Simulation summary

[HSE06@PBE] Na3SbS4 (I-43m), at 2 GPa: computed smallest direct gap = 3.074 eV
[PBE] PbSe, sheet: computed smallest direct gap = 1.293 eV
[PBE0@PBE] As8 Ge3 K4 Na4 Si1 (C2, no. 5), -3.6% biaxial strain parallel to (001): computed smallest direct gap = 2.131 eV
[PBE0@PBE] Al2 Ga1 In1 N4 (I-4, no. 82), under uniaxial strain of +2.4% in the [100] direction: computed smallest direct gap = 4.018 eV
[PBEsol] Mg1 O6 Sn2 Zn1 (R3, no. 146), -2% biaxial strain parallel to (0001): computed smallest direct gap = 2.217 eV
[PBE] HZO (HfZrO4) (P-4m2, no. 115), biaxially strained by +3% in the (001) plane, cell otherwise fixed: computed smallest direct gap = 3.869 eV
[GW (G0W0@PBE)] Ga1 In1 N2 (P3m1, no. 156): computed smallest direct gap = 0.720 eV [experimental value: In0.5Ga0.5N (alloy, wurtzite, P63mc): band gap = 1.75 eV (film, 295 K, optical absorption)]
[HSE06] Be4 Cd1 S5 (I-4m2, no. 119): computed smallest direct gap = 3.806 eV
[B3LYP] Al3 In1 P4 (P-43m, no. 215), under uniaxial strain of -0.5% in the [001] direction: computed smallest direct gap = 3.001 eV
[GW (G0W0@PBEsol)] hexagonal gallium nitride, under uniaxial strain of +1.2% in the [1-100] direction: computed smallest direct gap = 3.000 eV [experimental value: unstrained GaN (2H, P63mc): band gap = 3.4 eV]
[HSE06] Al1 Lu1 O5 Zr1 (Amm2, no. 38), P = 6 GPa: computed smallest direct gap = 5.401 eV
[HSEsol] In2GaP3 (P3m1): computed smallest direct gap = 1.351 eV
[PBE] hafnium silicate (HfSiO4) (Cmmm, no. 65), P = 6 GPa: computed smallest direct gap = 1.874 eV
[LDA] Janus SnSSe, -1% biaxial strain parallel to (0001): computed smallest direct gap = 1.156 eV
[HSE06@PBE] Br1 Cs1 F2 Tl1 (Imm2, no. 44) (remark: doubtful: the step to a band edge, which was taken from another method's bands, may not hold here): computed smallest direct gap = 3.560 eV
[PBEsol] Ga1 In1 S3 (R32, no. 155): computed smallest direct gap = 0.602 eV [experimental value: Ga1 In1 S3 (P61): band gap = 2.73 eV (imaging spectroscopic ellipsometry)]